Calculated properties

cubic BaSrTiZrO6 (F-43m) | PBEsol | static εr: 177
cubic LiPt (P213) | r²SCAN | volume: 13 A^3/atom [lab value: LiPt (P-6m2): volume = 13.62 Å³/atom (diffraction)]
monoclinic KCrO2 (C2/m) | PBEsol | cell length a: 5.207 Å | b-axis lattice constant: 3.050 Å | c-axis lattice parameter: 6.153 Å | crystal density: 4.370 g cm⁻³ | average nearest-neighbour interatomic distance: 2.166 Å | lattice angle β of the conventional cell: 106.8 deg
monoclinic MnSe2O6 (P21/c) | r²SCAN | volume: 14 A^3/atom
PtCo11 (Pmm2), at 10 GPa | PBEsol | magnetic moment per atom: 1.5 μ_B/atom
SnGe13 (Cm), -3% biaxial strain in the (010) plane, other dimensions held | LDA (remark: doubtful: the gap is so narrow that the bands may be crossed or inverted) | calculated electronic band gap: 0.1 eV
GeSiO4 (Ima2), at 6 GPa | rigid-ion Morse (force field) | volume: 15 A^3/atom
monoclinic GePb6C (Pm) | LDA | heat of formation: 0.4 eV per atom
orthorhombic ordered GaP0.25Sb0.75 (Pmm2), same cell size and shape as In4PSb3 | r²SCAN | average nearest-neighbour interatomic distance: 2.685 Å | ⟨dNN⟩ (Ga site, 4-fold coordination): 2.771 Å
cubic PtSi (Pm-3m) | PBE | volume: 15 A^3/atom [lab value: PtSi (Pnma): volume = 14.79 Å³/atom (diffraction)]
monoclinic Cd2Zn2S3Se (Pm) | r²SCAN+D3(BJ) | calculated electronic band gap: 1.3 eV
monoclinic CuGaSSe (Cc) | PBE | volume: 21 A^3/atom